DFT results

Task: estimate the G0W0@r2SCAN result for HeAl2F6 [Fd-3m] (start: r²SCAN).
Answer: least direct gap by G0W0 from r2SCAN 14.89 eV and excess of the least direct gap over the band gap by G0W0 from r2SCAN 0.44 eV

Task: estimate the G0W0@r2SCAN result for hexagonal Zr<sub>2</sub>N<sub>2</sub>Se [P6<sub>3</sub>/mmc].
Answer: least direct gap by G0W0 from r2SCAN 2.39 eV and excess of the least direct gap over the band gap by G0W0 from r2SCAN 1.21 eV

Q: What does G0W0@r2SCAN give for orthorhombic Hg<sub>3</sub>F<sub>2</sub> [Cmce] (start: r²SCAN)?
A: The least direct gap by G0W0 from r2SCAN is 2.75 eV and the excess of the least direct gap over the band gap by G0W0 from r2SCAN is 0.89 eV.

Q: What does G0W0@r2SCAN give for orthorhombic TiZnLi<sub>2</sub>O<sub>4</sub> [Pmn2<sub>1</sub>] (start: r²SCAN)?
A: The least direct gap by G0W0 from r2SCAN is 6.89 eV and the excess of the least direct gap over the band gap by G0W0 from r2SCAN is 0.11 eV.

Q: What does G0W0@r2SCAN give for M-type TaLuO<sub>4</sub> [C2/c]?
A: The least direct gap by G0W0 from r2SCAN is 6.49 eV and the excess of the least direct gap over the band gap by G0W0 from r2SCAN is 0.15 eV.

Task: estimate the G0W0@r2SCAN result for Ac3BiSe3 [R3c] (start: r²SCAN).
Answer: least direct gap by G0W0 from r2SCAN 1.35 eV and excess of the least direct gap over the band gap by G0W0 from r2SCAN 0.00 eV

Task: estimate the G0W0@r2SCAN result for orthorhombic Au<sub>4</sub>Tl<sub>2</sub>Se<sub>3</sub> [Pmmn] (start: r²SCAN).
Answer: least direct gap by G0W0 from r2SCAN 1.70 eV and excess of the least direct gap over the band gap by G0W0 from r2SCAN 0.03 eV

Task: estimate the G0W0@r2SCAN result for rhombohedral Cd<sub>2</sub>Ba<sub>3</sub>O<sub>3</sub>Se<sub>2</sub> [R3m] (start: r²SCAN).
Answer: least direct gap by G0W0 from r2SCAN 3.26 eV and excess of the least direct gap over the band gap by G0W0 from r2SCAN 0.00 eV

Q: What does G0W0@r2SCAN give for monoclinic ScLaOSe<sub>2</sub> [P2<sub>1</sub>/m] (start: r²SCAN)?
A: The least direct gap by G0W0 from r2SCAN is 3.03 eV and the excess of the least direct gap over the band gap by G0W0 from r2SCAN is 0.00 eV.

Task: estimate the G0W0@r2SCAN result for trigonal Cd<sub>2</sub>Ba<sub>3</sub>Sb<sub>2</sub>Te<sub>2</sub> [P-3m1] (start: r²SCAN).
Answer: least direct gap by G0W0 from r2SCAN 0.87 eV and excess of the least direct gap over the band gap by G0W0 from r2SCAN 0.00 eV

Task: estimate the G0W0@r2SCAN result for monoclinic IrSeBr [C2/m] (start: r²SCAN).
Answer: least direct gap by G0W0 from r2SCAN 1.66 eV and excess of the least direct gap over the band gap by G0W0 from r2SCAN 0.02 eV

Task: estimate the G0W0@r2SCAN result for monoclinic Er<sub>2</sub>Si<sub>2</sub>O<sub>7</sub> [C2/m] (remark: 4f levels left out).
Answer: least direct gap by G0W0 from r2SCAN 7.72 eV and excess of the least direct gap over the band gap by G0W0 from r2SCAN 0.00 eV

Task: estimate the G0W0@r2SCAN result for orthorhombic Sr<sub>5</sub>BaO<sub>6</sub> [Cmmm] (start: r²SCAN).
Answer: least direct gap by G0W0 from r2SCAN 4.66 eV and excess of the least direct gap over the band gap by G0W0 from r2SCAN 0.00 eV

Q: What does G0W0@r2SCAN give for triclinic K<sub>2</sub>B<sub>2</sub>S<sub>3</sub>O<sub>13</sub> [P1] (start: r²SCAN)?
A: The least direct gap by G0W0 from r2SCAN is 9.82 eV and the excess of the least direct gap over the band gap by G0W0 from r2SCAN is 0.10 eV.

Q: What does G0W0@r2SCAN give for MgIn2Se4 [P21/m] (start: r²SCAN)?
A: The least direct gap by G0W0 from r2SCAN is 2.27 eV and the excess of the least direct gap over the band gap by G0W0 from r2SCAN is 0.02 eV.

Task: estimate the G0W0@r2SCAN result for cubic Zn<sub>4</sub>B<sub>6</sub>O<sub>13</sub> [I-43m].
Answer: least direct gap by G0W0 from r2SCAN 6.79 eV and excess of the least direct gap over the band gap by G0W0 from r2SCAN 0.19 eV
In experiments on it, the band gap is 5.71 eV (UV cutoff edge in transmission).

Q: What does G0W0@r2SCAN give for RbLaS2 [R-3m] (start: r²SCAN)?
A: The least direct gap by G0W0 from r2SCAN is 4.37 eV and the excess of the least direct gap over the band gap by G0W0 from r2SCAN is 0.27 eV.

Task: estimate the G0W0@r2SCAN result for orthorhombic Bi<sub>2</sub>PbO<sub>4</sub>Br<sub>2</sub> [Ccce] (start: r²SCAN).
Answer: least direct gap by G0W0 from r2SCAN 2.41 eV and excess of the least direct gap over the band gap by G0W0 from r2SCAN 0.48 eV

Task: estimate the G0W0@r2SCAN result for tetragonal Ag<sub>2</sub>K<sub>5</sub>Se<sub>2</sub>Cl<sub>3</sub> [I4/mmm] (start: r²SCAN).
Answer: least direct gap by G0W0 from r2SCAN 2.28 eV and excess of the least direct gap over the band gap by G0W0 from r2SCAN 0.00 eV

Task: estimate the G0W0@r2SCAN result for tetragonal GeSi<sub>2</sub>O<sub>6</sub> [I-42m].
Answer: least direct gap by G0W0 from r2SCAN 9.25 eV and excess of the least direct gap over the band gap by G0W0 from r2SCAN 0.09 eV

Q: What does G0W0@r2SCAN give for LaSbOSe2 [P2/c] (start: r²SCAN)?
A: The least direct gap by G0W0 from r2SCAN is 1.24 eV and the excess of the least direct gap over the band gap by G0W0 from r2SCAN is 0.00 eV.
In experiments on LaSbOSe2 (P4/nmm), the band gap is 1.0 eV (powder, diffuse reflectance).

Q: What does G0W0@r2SCAN give for cubic SnIrTiLi [F-43m] (start: r²SCAN)?
A: The least direct gap by G0W0 from r2SCAN is 1.80 eV and the excess of the least direct gap over the band gap by G0W0 from r2SCAN is 0.41 eV.

Task: estimate the G0W0@r2SCAN result for high-temperature BaSiO<sub>3</sub> (start: r²SCAN).
Answer: least direct gap by G0W0 from r2SCAN 7.60 eV and excess of the least direct gap over the band gap by G0W0 from r2SCAN 0.10 eV

Q: What does G0W0@r2SCAN give for tetragonal AlNaGeSe<sub>4</sub> [I-4]?
A: The least direct gap by G0W0 from r2SCAN is 3.57 eV and the excess of the least direct gap over the band gap by G0W0 from r2SCAN is 0.06 eV.

Q: What does G0W0@r2SCAN give for orthorhombic VLi<sub>3</sub>S<sub>4</sub> [Pmn2<sub>1</sub>] (start: r²SCAN)?
A: The least direct gap by G0W0 from r2SCAN is 3.35 eV and the excess of the least direct gap over the band gap by G0W0 from r2SCAN is 0.13 eV.

Task: estimate the G0W0@r2SCAN result for NbTeBr3 [P2/c] (start: r²SCAN).
Answer: least direct gap by G0W0 from r2SCAN 1.75 eV and excess of the least direct gap over the band gap by G0W0 from r2SCAN 0.05 eV

Q: What does G0W0@r2SCAN give for orthorhombic In<sub>2</sub>SrS<sub>4</sub> [Cmcm] (start: r²SCAN)?
A: The least direct gap by G0W0 from r2SCAN is 2.10 eV and the excess of the least direct gap over the band gap by G0W0 from r2SCAN is 0.08 eV.

Task: estimate the G0W0@r2SCAN result for rhombohedral Ga<sub>2</sub>CaAs<sub>2</sub> [R-3m].
Answer: least direct gap by G0W0 from r2SCAN 0.56 eV and excess of the least direct gap over the band gap by G0W0 from r2SCAN 0.02 eV

Task: estimate the G0W0@r2SCAN result for triclinic SnGa<sub>2</sub>BaSe<sub>6</sub> [P1].
Answer: least direct gap by G0W0 from r2SCAN 2.88 eV and excess of the least direct gap over the band gap by G0W0 from r2SCAN 0.00 eV
As measured, SnGa2BaSe6 (trigonal, R3) has a band gap of 1.95 eV.

Task: estimate the G0W0@r2SCAN result for α-BeSO<sub>4</sub> (start: r²SCAN).
Answer: least direct gap by G0W0 from r2SCAN 11.30 eV and excess of the least direct gap over the band gap by G0W0 from r2SCAN 0.22 eV

Task: estimate the G0W0@r2SCAN result for cubic perovskite HfSrO<sub>3</sub> (start: r²SCAN).
Answer: least direct gap by G0W0 from r2SCAN 6.37 eV and excess of the least direct gap over the band gap by G0W0 from r2SCAN 0.32 eV
As measured, HfSrO3 (Pnma) has a band gap of 6.1 eV (film, spectroscopic ellipsometry).

Q: What does G0W0@r2SCAN give for orthorhombic BeCa<sub>2</sub>P<sub>2</sub> [Ibam] (start: r²SCAN)?
A: The least direct gap by G0W0 from r2SCAN is 2.20 eV and the excess of the least direct gap over the band gap by G0W0 from r2SCAN is 0.30 eV.